{"formula": "LuIn3", "sg": "Pm-3m", "lab value": "Debye temperature 151 K (single crystal, Grüneisen-Bloch fit to resistivity)", "xc": "PBE", "Poisson's ratio (Hill average)": 0.307, "longitudinal speed of sound in a polycrystal [km/s]": 3.148, "transverse speed of sound in a polycrystal [km/s]": 1.661, "elastic Debye temperature [K]": 190.1}
{"formula": "Ba2CdB6O12", "sg": "R-3", "case": "+3% shear, axes [1-100] and [0001]", "lab value": "unstrained Ba2CdB6O12 (R-3): band gap 4.59 eV (powder, UV-vis-NIR diffuse reflectance)", "xc": "HSE06@PBE", "computed band gap [eV]": 5.99}
{"formula": "SnO2 (tin dioxide)", "sg": "P3221", "lab value": "SnO2 (phase not stated): band gap 3.5 eV (approximate value, undoped n-type)", "xc": "HSE03", "computed band gap [eV]": 3.09}
{"formula": "TiCrS3", "sg": "R3c", "xc": "PBE", "density [g/cm³]": 3.812, "mean distance to the nearest neighbour [Å]": 2.394, "lattice constant a [Å]": 5.959, "lattice constant c [Å]": 16.66, "mean distance from the S site to its 4 nearest neighbours [Å]": 2.417}
{"formula": "matlockite-type SrFBr", "sg": "P4/nmm", "case": "-3% [110] uniaxial strain", "xc": "PBE", "volume [Å³ per atom]": 22.8}
{"formula": "TiSnSi2O8", "sg": "P3", "xc": "SevenNet-0 (machine-learned potential)", "remark": "without LO-TO splitting", "top optical phonon [cm⁻¹]": 1143}
{"formula": "Mn6IrPt", "sg": "P-6m2", "case": "+1% biaxial strain in the (0001) plane", "xc": "PBE", "density of states at the Fermi level [states/eV per atom]": 0.795, "energy relative to the unstrained cell [meV/atom]": 4.044, "mean in-plane stress, positive in tension [GPa]": 5.330}
{"formula": "HfZrCl8", "sg": "P2", "case": "+0.75% isotropic strain within the (001) plane", "xc": "PBE+D3(BJ)", "volume [Å³ per atom]": 27.8}
{"formula": "Fe3Co3Ni4", "sg": "P4mm", "case": "uniaxial [001] strain of +2%, laterally clamped", "xc": "PBE", "computed band gap [eV]": 0.00}
{"formula": "CsInO2", "sg": "P63/mmc", "case": "at 8 GPa", "xc": "WC", "mean electron mass [electron masses]": 0.30}
{"formula": "SiC (silicon carbide)", "sg": "P63mc", "lab value": "SiC (phase not stated): formation enthalpy -65.3 kJ/mol, or -0.338 eV/atom (298 K, marked uncertain)", "xc": "r²SCAN+rVV10", "remark": "doubtful: it includes the strain energy of another functional's geometry", "energy of formation [eV per atom]": -0.36}
{"formula": "Sc2InN3", "sg": "P-3m1", "xc": "PET-OMat-S (machine-learned potential)", "elastic constant C44 [GPa]": 89.78, "Poisson's ratio (Hill average)": 0.246, "longitudinal speed of sound in a polycrystal [km/s]": 7.574, "transverse speed of sound in a polycrystal [km/s]": 4.395, "elastic Debye temperature [K]": 633.8}